Simulation summary

According to PET-OMat-S (machine-learned potential), ZrAuAgZn (space group Imm2) has a frequency of the highest optical mode at Γ in the computed cell of 187.4 cm-1.
At the DFT-LDA level, Cr3PtN (space group Pm-3m) (remark: not the ground state; doubtful) shows a density of states N(E) averaged over approximately E_F ± 0.2 eV of 1.479 states/eV per atom.
According to r2SCAN meta-GGA, CN (space group Pnnm) (under uniaxial strain of -0.5% in the [010] direction) (remark: without LO-TO splitting) has a highest phonon wavenumber at q = 0 (without LO–TO splitting) of 1354 cm-1. In the lab, unstrained CN (Pbca) shows a highest zone-centre phonon of 2340 cm⁻¹ (20 K, Raman spectroscopy).
At the SevenNet-l3i5 (machine-learned potential) level, AgIn4AlSe8 (space group P-42m) shows an atomic volume of 29.4 Å^3/atom.
According to vdW-DF3-opt1, GeSc2Se4 (space group R3m) (remark: doubtful: it includes the strain energy of another functional's geometry) has a formation enthalpy of -1.27 eV per atom.
At the MACE-MPA-0+D3(BJ) (machine-learned potential) level, SnPbTi2O6 (space group P4mm) shows an incompressibility of 61 GPa.
At the MS-B86bl level, SrPt2Hg3 (space group P6/mmm) shows a calculated VBM–CBM gap of 0.00 eV.
At the HSE06+BSE level, BaSr3O4 (space group Pm-3m) (+2% biaxial strain in the (001) plane, other dimensions held) shows a RI at 589 nm (incl. excitons) of 2.014.
According to SevenNet-l3i5 (machine-learned potential), Ga2Al2N3P (space group P3m1) (remark: without LO-TO splitting) has a highest phonon wavenumber at q = 0 (without LO–TO splitting) of 721 cm-1.
According to vdW-DF2, Cu5NiSn2 (space group I4/mmm) has a density of states N(E) averaged over approximately E_F ± 0.4 eV of 0.463 states/eV per atom.
According to r2SCAN meta-GGA, PbCdSnSe3 (space group P3m1) has a minimum optical phonon frequency ω_min at the Γ point (imaginary modes negative) of 40.44 cm-1.
At the DSH level, Ag3As11 (space group Cm) (-1% biaxial strain in the (001) plane) shows a calculated minimum vertical band gap of 1.161 eV.